9R diamond (C) by DFT-r2SCAN → mean atomic volume 5.7 Å³ per atom [measured: C (Fd-3m): volume = 5.67 Å³/atom (diffraction)]
Tm2Au2In in P4_2/mnm by DFT-PBEsol → B0 95 GPa
Be4ZnSiC4 in P-4m2 by isotropic Eliashberg theory in r²SCAN → isotropic Eliashberg Tc (r2SCAN) 11.5 K
ZrNb3N3 in Pm-3m, spin-orbit: if heavy by r²SCAN with the coupling to phonons → r2SCAN electronic specific heat coefficient γ, including any spin-orbit correction 12.48 mJ/(mol K²)